| crystal | space group | case | method | remark | result | lab value |
|---|---|---|---|---|---|---|
| Ta3AlC2 MAX phase | - | W substituting for Ta (WTa) (6-fold site), 5.56% W | GGA-PBEsol | - | density of states within about 0.4 eV of the Fermi energy 0.225 states/eV per atom | - |
| monoclinic S3 Se1 W2 | Cm | 2D slab, 1 layer | PBE+D3(BJ) | - | cleavage energy 0.6 J m⁻² | - |
| Y4O4TeSe | Cmmm | - | GGA-PBE | - | average distance between Se and its 22 nearest neighbours 3.647 angstrom | - |
| B2 cobalt aluminide | - | - | PET-OMat-S (machine-learned potential) | - | cell volume per atom 12 A^3/atom | - |
| orthorhombic Al3 As2 Sb1 | Imm2 | (100) surface, 8.3 Å film | GGA-PBEsol | - | ionisation energy 5.2 eV | - |
| monoclinic Al1 Ga1 In1 N3 | P2_1 | (001) surface, 4.9 Å film | GGA-PBEsol | - | calculated band-gap energy 1.3 eV | - |
| BaZrO3 | I4/mcm | N substituting for O (site 2 of 2), 8.33% N | revPBE | - | calculated largest gap near EF 1.892 eV; calculated gap between the highest occupied and lowest unoccupied levels 0.000 eV | undoped BaZrO3 (Pm-3m): band gap = 5.02 eV (powder, diffuse reflectance) |
| tetragonal Al1 In2 Sb3 | I-4m2 | Pb substituting for Al (PbAl), 1 in 5 | r²SCAN | - | lattice parameter along the a axis 4.589 angstrom; c-axis lattice parameter 19.41 angstrom; average distance from the dopant site to its 4 nearest neighbors 2.997 angstrom; ΔV_atom/V_atom 2.642 % | - |
| triclinic Al2 N4 Nb1 O2 Ta1 | P1 | neutral vacant Al site (VAl) (site 1 of 2), 30-atom cell, from the pure elements | WC | doubtful: it includes the strain energy of another functional's geometry | energy of formation 10.3 eV | - |
| tetragonal Nb1 O4 Ti1 | I-4m2 | - | GGA-PBEsol | - | net magnetization 0.1 μ_B/atom | - |
| Bi7SbTe12 | R3m | - | PBE+D3(BJ) | - | calculated band-gap energy 0.2 eV | - |
| rhombohedral As3 Sn4 | R-3m | - | PET-MAD-S 1.6 (machine-learned potential) | - | heat of formation 0.0 eV per atom | - |